Calculated properties

| compound | space group | case | theory | remark | result | experimental value |
|---|---|---|---|---|---|---|
| tetragonal Zn4Bi2S | P4/mmm | - | DFT (PBE) | - | volume 25 Å^3/atom | - |
| orthorhombic Ag7Cu5Sn3Sb | Pmm2 | under +3.38% shear between [001] and [010] | DFT (PBE) | - | DOS within ~0.4 eV of E_F 0.268 states/eV per atom; elastic strain energy 0.761 meV atom⁻¹; shear stress τ 0.464 GPa | - |
| rhombohedral ordered In0.6Ga0.4Sb | R3m | -0.75% biaxial strain parallel to (0001) | DFT (PBEsol) | - | volume 32 Å^3/atom | - |
| orthorhombic Co3NiSi8 | Cmmm | - | PW91 | - | DOS within ~0.4 eV of E_F 0.270 states/eV per atom | - |
| A15 Ta3Ge | Pm-3n | - | DFT (PBEsol) | - | volume 17 Å^3/atom | - |
| rhombohedral RuFe3Pb4 | R3 | with the lattice vectors of RuFe3Sn4 | DFT (PBEsol) | - | DOS within ~0.2 eV of E_F 0.984 states/eV per atom; spin polarization near the Fermi level -61.12 %; largest on-site spin moment 1.738 Bohr magnetons | - |
| Co2PdPtCu4 | P4mm | on the lattice of Co2NiPtCu4 | DFT (PBE) | - | total magnetic moment per atom 0.5 μ_B/atom | - |
| SnGeO4 | I41md | -1.5% biaxial strain in the (001) plane | DFT (PBEsol) | - | directionally averaged hole effective mass (harmonic mean) 1.313 m_e; elastic strain energy 5.255 meV atom⁻¹; mean biaxial stress (tension positive) -4.894 GPa | - |
| TaSnS3Se | - | two-dimensional crystal, +1% equibiaxial in-plane strain | rSCAN | - | DOS within ~0.2 eV of E_F 0.354 states/eV per atom | - |
| tetragonal ordered ZrGa1.5Al1.5 | I-4m2 | -1.6% biaxial strain parallel to (001) | r2SCAN meta-GGA | - | computed energy gap 0.0 eV | - |
| orthorhombic ordered W0.75Mo0.25S1.5Se0.5 | Imm2 | +1% biaxial strain parallel to (010) | PBE+D3(BJ) | - | volume 18 Å^3/atom | - |
| monoclinic InVP2Cl2 | Cm | - | DFT-LDA | doubtful | volume 22 Å^3/atom | - |
| GeBi2Te4 | - | two-dimensional crystal, -1.6% in-plane uniaxial strain perpendicular to the shortest lattice vector | DFT (PBE) | - | electron band mass 0.11 m_e | - |
| rhombohedral PbFe2TiO6 | R3 | - | SevenNet-l3i5 (machine-learned potential) | - | C44 36.02 GPa; ν_VRH 0.343; v_L (polycrystal) 5.521 km/s; S-wave velocity of the polycrystalline material 2.698 km/s; elastic Debye temperature θ_D 394.2 K | - |
| periclase (magnesium monoxide) | - | - | DFT (PBE) | - | total energy per atom referenced to the wurtzite (B4) structure -72.02 meV atom⁻¹ | - |
| tetragonal stannous sulfide | P4/nmm | - | rev-vdW-DF2 | - | computed energy gap 0.3 eV | SnS (Pnma): band gap 1.09 eV |
| rhombohedral ordered AgTa0.5Nb0.5O3 | R-3 | uniaxial strain ε = +2% along [0001] | mBJ | - | electron band mass 0.60 m_e | - |
| monoclinic BiSbSe3 | Cm | - | r2SCAN+D3(BJ) | - | directionally averaged hole effective mass (harmonic mean) 0.381 m_e | - |
| orthorhombic Y2ZrO5 | Pnma | uniaxial strain ε = +2% along [001] | MACE-MPA-0 (machine-learned potential) | - | volume 15 Å^3/atom | - |
| hexagonal LaCu2 | P6/mmm | -1% biaxial strain parallel to (11-20) | DFT (PBEsol) | - | computed energy gap 0.0 eV | - |
| rhombohedral ordered ZnSn0.5Ge0.5O3 | R3 | - | TASK | - | computed energy gap 2.8 eV | - |
| NiAgCu2 | P21/m | -1% biaxial strain in the (010) plane | DFT (PBEsol) | - | longest Ag–X distance (X = first-shell neighbor) 2.688 Å; out-of-plane strain ε_⊥ for the (010) orientation 1.090 % | - |
| rhombohedral Fe2Co4ZnSi | R-3m | - | DFT (PBE) | doubtful | DOS within ~0.2 eV of E_F 0.250 states/eV per atom; spin polarization near the Fermi level 72.78 % | - |
| Sn5Si11 | Pm | - | DFT (PBE) | - | volume 25 Å^3/atom | - |
| hexagonal beryllium | P6_3/mmc | +1.6% biaxial strain parallel to (0001) | DFT (PBEsol) | doubtful | elastic strain energy 3.330 meV atom⁻¹ | - |
| trigonal ordered Mg0.125Zn0.875S0.75Se0.25 | P3m1 | under biaxial strain of +3% in the (0001) plane, other dimensions fixed | PET-OMat-S (machine-learned potential) | - | elastic strain energy 16.94 meV atom⁻¹; mean biaxial stress (tension positive) 3.962 GPa | - |
| hcp elemental lithium | - | - | PBE+D3 | - | computed energy gap 0.0 eV | Li (phase not stated): band gap 0 eV (a metal, no gap) |
| monoclinic Sr3Ni2As4 | C2/c | - | DFT (PBE) | - | total magnetic moment per atom 0.0 μ_B/atom | - |
| hexagonal silicon(IV) oxide | P6_222 | +1.2% biaxial strain parallel to (0001) | DFT-LDA | doubtful | directionally averaged hole effective mass (harmonic mean) 2.961 m_e | - |
| Ta3AlC2 | P63/mmc | -0.75% uniaxial strain along [0001] | r2SCAN meta-GGA | - | DOS within ~0.4 eV of E_F 0.178 states/eV per atom; elastic strain energy 0.858 meV atom⁻¹; uniaxial normal stress (compression negative) -2.669 GPa | - |
| hexagonal RbFeCl3 | P6_3/mmc | +1% biaxial strain parallel to (0001) | r2SCAN meta-GGA | - | total magnetic moment per atom 0.8 μ_B/atom | - |
| rhombohedral sodium metaniobate | R3c | - | DFT (PBEsol) | - | volume 12 Å^3/atom | volume 11.93 Å³/atom (84 K, diffraction) |